DFT results

When trigonal TiZrC2 in P-3m1 (in the unit cell of ZrTiN2) is calculated with GGA-PBEsol, the intrinsic resistivity at 300 K is 23.4 μΩ cm.
In experiments on unstrained CdTe (F-43m), the highest zone-centre phonon is 141 cm⁻¹ (Raman scattering). When cinnabar-type cadmium telluride (ε_biax = +2.4% in the (10-10) plane) is calculated with Stillinger-Weber (force field) (remark: without LO-TO splitting), the highest-frequency Γ mode without LO–TO splitting is 140 cm⁻¹.
When rhombohedral Al2BaAs2 in R-3m (in the unit cell of BaGa2As2) is calculated with r²SCAN, the density of states N(E) averaged over approximately EF ± 0.2 eV is 0.066 states/eV per atom.
Measurements on Al0.75Ga0.25N (alloy, wurtzite, P63mc) find a band gap of 5.25 eV (film, 300 K, deep-UV photoluminescence). When cubic Al3GaN4 in P-43m (ε_biax = +0.75% in the (001) plane) is calculated with LAK, the theoretical minimum direct band gap is 4.308 eV.
We ran HSE on tetragonal Ag3YMg2 in P4/mmm and found that its bulk modulus B is 61 GPa.
When trigonal Sn3C3Si2 in P3m1 is calculated with GGA-PBEsol, the enthalpy of formation is 0.74 eV/atom.
We ran HSE on orthorhombic Y2MgO4 in Cmcm and found that its theoretical minimum direct band gap is 5.013 eV.
When tetragonal GaNiPd2 in P4/mmm is calculated with WC, the magnetic moment per atom is 0.15 μ_B/atom.
When monoclinic PbH4 in C2/c (external pressure of 8 GPa) is calculated with rVV10, the lowest ω_opt(Γ) (< 0 if imaginary) is 39.98 cm⁻¹.
We ran SevenNet-l3i5 (machine-learned potential) on trigonal Al2BP3 in P3m1 (ε_biax = -0.5% in the (0001) plane) and found that its mean atomic volume is 17.3 Å3/atom.
We ran r²SCAN on rhombohedral BiY6O12 in R-3 (-0.8% uniaxial deformation along [0001]) (remark: without LO-TO splitting) and found that its highest-frequency Γ mode without LO–TO splitting is 636 cm⁻¹.
When HgCd3S4 in R3m is calculated with r²SCAN, the theoretical minimum direct band gap is 0.877 eV.